Simulation summary

[WC] Fe3Al2Pb (space group P-3m1): electronic DOS in a window of about ±0.2 eV centered on the Fermi energy = 1.051 states/eV per atom, spin polarisation in the vicinity of the Fermi level = -57.35 %, max. atomic spin moment ms = 0.583 μB
[DFT-PBEsol] SrVF6 (space group R-3m, no. 166), +1% equibiaxial strain in (11-20): lowest optical-branch frequency at the BZ center (negative for an imaginary mode) = 12.10 cm-1
[DFT (r2SCAN)] Zr3TaC2N2 (space group R-3m, no. 166): electronic DOS in a window of about ±0.2 eV centered on the Fermi energy = 0.295 states/eV per atom
[TPSSh] scheelite-type LuVO4 (space group I41/a), +2.4% biaxial strain in the (110) plane, other dimensions held: calculated direct band gap = 3.498 eV [measured: unstrained LuVO4 (I41/amd): band gap 3.79 eV (normal-incidence reflectance maximum)]
[HSE03] Rh2Ni2Mg3In (space group Fmmm, no. 69), -1.5% equibiaxial strain in (100): electronic DOS in a window of about ±0.2 eV centered on the Fermi energy = 0.189 states/eV per atom, total energy per atom referenced to zero strain = 4.273 meV atom⁻¹, average of the two in-plane principal stresses (tension taken as positive) = -3.019 GPa
[DFT-PBEsol] LaSc2In (space group P4/mmm, no. 123): density = 5.702 g/cm3, mean nearest-neighbour (NN) spacing = 3.144 Å, a-axis length = 3.433 Å, c lattice constant = 8.492 Å, avg. NN distance at the Sc site (13 neighbors) = 3.331 Å
[PBEsol+DMFT] PdInSb (space group Fmmm), on the lattice of AgInSb: calculated electronic band gap = 0.00 eV
[DFT (r2SCAN)] SrGaH5 (space group P2_1, no. 4): formation energy per atom = -0.31 eV/atom
[DFT (r2SCAN)] LiAgIn2Te4 (space group I-4, no. 82): formation energy per atom = -0.58 eV/atom
[MACE-MPA-0 (machine-learned potential)] InGa2P2Sb (space group Cm, no. 8): Hill-averaged shear modulus GH = 26.41 GPa, isotropic Young's modulus in the Voigt–Reuss–Hill (VRH) scheme = 68.49 GPa, Poisson's ratio (Voigt–Reuss–Hill average) = 0.296, empirically predicted hardness HV = 3.988 GPa, polycrystalline longitudinal elastic wave velocity vl = 4.407 km/s, polycrystalline shear wave velocity = 2.370 km/s
[hybrid DFT (HSE06)] GaBP2 (space group R3m, no. 160), +3% biaxial strain parallel to (0001), zero out-of-plane strain: calculated electronic band gap = 1.50 eV
[PET-MAD-S 1.6+D3(BJ) (machine-learned potential)] InSbS3 (space group C2/m, no. 12), -0.5% equibiaxial strain in (100) (remark: without LO-TO splitting): highest optical phonon frequency at Γ = 327 cm-1
[DFT (LDA)] CuSbN2 (space group I-42d, no. 122) (remark: doubtful: it includes the strain energy of another functional's geometry): formation energy per atom = 0.37 eV/atom
[rVV10] H2AlI5 (space group P1, no. 1): bulk elastic modulus = 10 GPa
[DFT (r2SCAN)] Ti2NbMoN2 (space group P4mm, no. 99) (remark: doubtful: the cells may differ in a second way, such as a distortion that only some of them made, so their differences needn't come from the stated change): energy relative to the composition-weighted average of TiMoN and TiNbN in their P4/nmm forms = 39.25 meV atom⁻¹
[DFT (r2SCAN)] In2Ga4As3NSb2 (space group P1, no. 1): energy relative to the composition-weighted average of InGa2As2Sb and InGa2N2Sb in their Cm forms = 12.65 meV atom⁻¹
[hybrid DFT (HSE06)] Ti2WSi2 (space group P4/mbm): lowest optical-branch frequency at the BZ center (negative for an imaginary mode) = 95.28 cm-1
[hybrid DFT (HSE06)] B3P2Sb (space group P3m1): calculated direct band gap = 2.383 eV
[MN12-SX] AlBiSe (space group P2_1/m, no. 11): calculated electronic band gap = 1.00 eV
[hybrid DFT (HSE06)] ZrAuZn2 (space group P4/mmm, no. 123): V/N = 17.6 Å³/atom
[hybrid DFT (HSE06)] NaBaScWO6 (space group F-43m): calculated electronic band gap = 3.75 eV
[DFT-PBEsol] ilmenite NaNbO3, +2% equibiaxial strain in (0001): lowest optical-branch frequency at the BZ center (negative for an imaginary mode) = 154.7 cm-1, one-third of the trace of the high-frequency dielectric tensor = 4.016, isotropically averaged refractive index n(λ → ∞) = 2.004, birefringence (ne − no) = -0.430
[AM05] tetragonal scheelite BiVO4: V/N = 12.7 Å³/atom [measured: BiVO4 (Pbcn): volume 13.44 Å³/atom (diffraction)]
[DFT (r2SCAN)] NbIrNiAl (space group F-43m): electronic DOS in a window of about ±0.2 eV centered on the Fermi energy = 1.050 states/eV per atom, Fermi-surface average of vF = 2.127 10⁵ m/s
[DFT (r2SCAN)] PtAu3 (space group C2/m, no. 12), -1.2% equibiaxial strain in (001): lowest optical-branch frequency at the BZ center (negative for an imaginary mode) = 67.48 cm-1
[TM] Hf4PdCu (space group P4/mmm, no. 123): V/N = 18.6 Å³/atom
[DFT (r2SCAN)] TiZr2N (space group Immm), on the lattice of HfZr2N: mean nearest-neighbour (NN) spacing = 2.222 Å, avg. NN distance at the Ti site (2 neighbors) = 2.193 Å
[vdW-DF-C09] La8AgAuAl2 (space group I4/mmm, no. 139): V/N = 28.4 Å³/atom
[hybrid DFT (HSE06)] Rb3Ag2AuCl6 (space group C2/m, no. 12) (remark: doubtful): directionally averaged hole effective mass (harmonic mean) = 3.516 mₑ
[SCAN+rVV10] CaBi2SnO6 (space group R3, no. 146): formation energy per atom = -1.87 eV/atom
[hybrid DFT (HSE06)] SrMgPd2Ga (space group I-4m2, no. 119): V/N = 21.2 Å³/atom
[PET-MAD-S 1.6 (machine-learned potential)] epsilon-Ag3Sn (space group Pmmn), -1.5% uniaxial strain along [010]: V/N = 18.8 Å³/atom [measured: unstrained Ag3Sn (Pmmn): volume 18.49 Å³/atom (diffraction)]